Simulation summary

Sc5Sb4S [Immm, orthorhombic], uniaxial strain ε = -1.6% along [010] | DFT (r2SCAN) | cell volume per atom 23.7 Å^3/atom
Co2As [I4/mmm] | HSEsol | cell volume per atom 12.0 Å^3/atom; vs measured: Co2As (P-62m): volume 12.40 Å³/atom (diffraction)
AgYS2 [Amm2, orthorhombic] | PET-OMat-S (machine-learned potential) | cell volume per atom 23.2 Å^3/atom
Ba4Hf3O10 [I4/mmm, tetragonal], uniaxial strain ε = -2% along [001] | hybrid DFT (HSE06) | cell volume per atom 15.1 Å^3/atom
YPt2Ge2 [P4/nmm], at 9 GPa | CHGNet 0.3.0 (machine-learned potential) | cell volume per atom 17.6 Å^3/atom
MnCu4Cd5 [P4/mmm, tetragonal] | PET-OMat-S (machine-learned potential) | cell volume per atom 16.6 Å^3/atom
B4N2PSb [Cm, monoclinic] | rev-vdW-DF2 | cell volume per atom 11.4 Å^3/atom
IrNi2Si6 [I4/mmm, tetragonal] | DFT (r2SCAN) | cell volume per atom 13.7 Å^3/atom
Pb2Cd2SSe3 [P3m1] | DFT (r2SCAN) | cell volume per atom 32.6 Å^3/atom
BaCaPd2Si2 [P4mm, tetragonal] | DFT-PBEsol | cell volume per atom 22.6 Å^3/atom
SnGe [C2/m, monoclinic], (001) in-plane biaxial strain of +1.6% | PET-MAD-S 1.6 (machine-learned potential) | cell volume per atom 29.5 Å^3/atom
Y4Rh2Co2BC [I4/mmm, tetragonal], uniaxial strain ε = -1.5% along [001] | SevenNet-l3i5 (machine-learned potential) | cell volume per atom 18.0 Å^3/atom